Simulation summary

Crystal  Space group  System  expt.  Theory  Remark  Result
TiHf2NbC4  C2/m  (010) surface, 6.4 Å film  -  DFT-PBEsol  -  density of states within about 0.2 eV of the Fermi level 0.398 states/eV per atom
orthorhombic-I HfO2  Pbca  -  HfO2 (phase not stated): formation enthalpy = -271 kcal/mol (298 K)  DFT (LDA)  doubtful: it includes the strain energy of another functional's geometry  energy of formation -3.97 eV per atom
ScAlO3  C2/m  (001) surface, 19.2 Å film  -  DFT-PBEsol  -  calculated smallest direct gap 3.983 eV
HfWO₄(0 0 1) slab  P2₁  10.4 Å thick layer  -  DFT-PBE  -  surface energy 2.03 J/m²
NaAs(1 0 0) slab  P2₁2₁2₁  5.9 Å thick layer  -  SevenNet-0 (machine-learned potential)  -  surface energy 0.28 J/m²
VPtNi  C2/c  (001) surface, 10.7 Å film  -  AM05  -  work function 5.01 eV
NbSSe  P6₃mc  sheet, 2-layer slab  -  PBE+D3(BJ)  -  cleavage energy 0.57 J/m²
boron nitride (BN)  P6̄m2  Si substitutional on B (site 1 of 2), on 1 of 18 sublattice sites  undoped BN (P-6m2): optical gap = 6.04 eV (deep-UV cryogenic micro-photoluminescence of the exciton)  HSE06@PBE  -  calculated widest gap near the Fermi level 2.351 eV; calculated gap between filled and empty levels 2.351 eV; net spin moment of the cell 1 μB; largest spin moment on one atom 0.270 μB
bismuth telluride (Bi₂Te₃)  -  sheet  -  optB86b-vdW  -  calculated widest gap near the Fermi level 0.929 eV; calculated gap between filled and empty levels 0.929 eV
HfSTe  -  sheet  -  DFT-PBE  doubtful  work function 4.68 eV
L10 CoPt(1 0 1) slab  P4/mmm  10.9 Å thick layer  -  DFT-PBE  -  net moment 1.15 μB per atom
ordered Sn₀.₂₅Si₀.₇₅  P2/m  P substitutional on Si (next to 2 Si and 2 Sn), P doping level: 4.17%  -  DFT-r2SCAN  -  lattice constant a 5.679 Å; lattice constant b 4.034 Å; lattice constant c 8.096 Å; mean distance from the doped site to its 4 nearest neighbours 2.475 Å; change in volume per atom -0.506 %
CaSb2  Cmcm  -  -  DFT-r2SCAN  -  density of states within about 0.2 eV of the Fermi level 0.260 states/eV per atom
MoSTe  -  sheet  -  DFT-PBE  doubtful  electron affinity 3.39 eV
WMoSe₂Te₂  P3m1  Bi substitutional on W, biaxial ε∥ = +2.25% on (0001), doping level 1/4  -  DFT-PBE  doubtful: it includes the strain energy of another functional's geometry  substitution energy 3.60 eV
ordered Sb₂S₁.₅Te₁.₅  Cm  neutral missing S atom (site 2 of 3), 30-atom supercell, referenced to the pure elements  -  DFT (LDA)  doubtful: it includes the strain energy of another functional's geometry  defect formation energy 2.25 eV
ordered Ge₁.₅Si₁.₅N₄  Imm2  C substitutional on N (site 4 of 4), on 1 of 16 sublattice sites  -  DFT-r2SCAN  doubtful  net spin moment of the cell 0.500 μB; largest spin moment on one atom 0.140 μB
WSeTe  P6₃mc  sheet, 1L  -  rev-vdW-DF2  -  hole mass (harmonic mean over directions) 0.543 m_e
TaNbAl6  Cmmm  neutral Ta-on-Al antisite (site 2 of 3), 32-atom cell  -  DFT-PBEsol  -  mean outward shift of the defect site's first shell of neighbours 0.001 Å; largest shift of a host atom 0.045 Å
IrPtAu₂(112̄0) slab  P6̄m2  4.1 Å thick layer  -  DFT (LDA)  -  mean distance to the nearest neighbour 2.586 Å; distance between the film's outermost nuclei 2.798 Å; shortest distance between two atoms 2.378 Å
Zr₃VC₄  Pm3̄m  Ta substitutional on vanadium, on 1 of 4 sublattice sites  -  DFT-PBEsol  -  substitution energy -1.64 eV
Sc3CuS3Te2  P-62m  -  -  MACE-MPA-0 (machine-learned potential)  -  energy of formation -1.02 eV per atom
HfSSe  -  neutral Se-on-S antisite in a sheet, 36-atom supercell, referenced to the pure elements  -  MACE-MPA-0 (machine-learned potential)  -  defect formation energy 0.32 eV
ordered Ga₀.₅Al₁.₅O₃  Pm  -  -  MACE-MPA-0 (machine-learned potential)  -  energy of formation -2.75 eV per atom
CsCl-type rhodium aluminide  -  Ga substitutional on Rh, on 1 of 16 sublattice sites  -  DFT (LDA)  doubtful: it includes the strain energy of another functional's geometry  substitution energy 3.01 eV
indium phosphide (InP)  -  -  formation enthalpy = -88.7 kJ/mol, or -0.46 eV/atom (298 K)  DFT-PBE  -  energy of formation -0.24 eV per atom
GaBNSb  R3m  Si substitutional on B, on 1 of 7 sublattice sites  -  DFT (LDA)  doubtful: it includes the strain energy of another functional's geometry  substitution energy 1.17 eV
Al₂NP  P3m1  Zn substitutional on Al (3-fold site), on 1 of 18 sublattice sites  -  DFT (LDA)  doubtful: it includes the strain energy of another functional's geometry  substitution energy 1.01 eV
VCo2NiSi2  P21/m  (010) surface, 7.1 Å film  -  DFT-PBEsol  -  mean distance to the nearest neighbour 2.259 Å; distance between the film's outermost nuclei 5.700 Å; shortest distance between two atoms 2.214 Å
β-Si3N4  P63/m  -  Si3N4 (amorphous): band gap = 5.0 eV (298 K)  PBE+D3(BJ)  -  calculated widest gap near the Fermi level 4.093 eV; calculated gap between filled and empty levels 4.093 eV
Cd₂ZnSeTe₂  P3m1  S substitutional on Se, on 1 of 4 sublattice sites  -  DFT-PBEsol  -  substitution energy -0.03 eV
Cu2GaInO4  P-3m1  (11-20) surface, 6.3 Å film  -  SevenNet-l3i5 (machine-learned potential)  -  surface energy 0.58 J/m²